LiPdGa2 [Fm-3m], (001) plane strained biaxially by +2.4%; AM05; average volume per atom: 14.3 Å³ per atom; vs observed: unstrained LiPdGa2 (Fm-3m): volume = 13.87 Å³/atom (diffraction)
TaTiMo2 [P2/m]; EAM (force field); average volume per atom: 16.6 Å³ per atom
LiRhAl2 [Fm-3m]; DFT (PBE); average volume per atom: 13.7 Å³ per atom; vs observed: volume = 13.35 Å³/atom (diffraction)
scheelite-type KO4I; MACE-MPA-0 (machine-learned potential); average volume per atom: 19.0 Å³ per atom; vs observed: volume = 17.49 Å³/atom (diffraction)
In5GaN6 [P3m1], -3% uniaxial strain along [11-20]; GFN1-xTB (tight binding); average volume per atom: 16.4 Å³ per atom
NiPt3Si4 [Pm]; SevenNet-0 (machine-learned potential); average volume per atom: 14.6 Å³ per atom
GeSi2O6 [C222]; DFT (PBE); average volume per atom: 15.1 Å³ per atom
ordered Sn0.5Ge0.5O2 [Cmmm], +1.2% axial strain in the [010] direction; DFT (PBEsol); average volume per atom: 10.9 Å³ per atom
sodium bismuthate (NaBiO3) [R3c]; MACE-MPA-0 (machine-learned potential); average volume per atom: 13.8 Å³ per atom; vs observed: NaBiO3 (R-3): volume = 14.30 Å³/atom (diffraction)
In3GaAs4 [R3m], -0.8% biaxial strain in the (0001) plane; DFT (LDA); average volume per atom: 25.9 Å³ per atom
molybdite (molybdenum(VI) oxide), +1% axial strain in the [100] direction; DFT (LDA); average volume per atom: 12.0 Å³ per atom; vs observed: unstrained MoO3 (Pnma): volume = 12.68 Å³/atom (293 K, diffraction)
La2YAlO6 [P4/mmm]; DFT (PBE); average volume per atom: 13.6 Å³ per atom
BaCaTi2O6 [Fm-3m], (111) plane strained biaxially by +0.75%; DFT (PBEsol); average volume per atom: 12.1 Å³ per atom
ordered Hf0.25Ti0.75O2 [P2/m], (100) plane strained biaxially by -1%; DFT (LDA); average volume per atom: 10.5 Å³ per atom
LiYAgP2 [Pmmm]; PET-OMAD-S (machine-learned potential); average volume per atom: 16.7 Å³ per atom
ordered ZnTe0.5Se0.5 [P-4m2], (100) plane strained biaxially by +1%; Stillinger-Weber (force field); average volume per atom: 26.0 Å³ per atom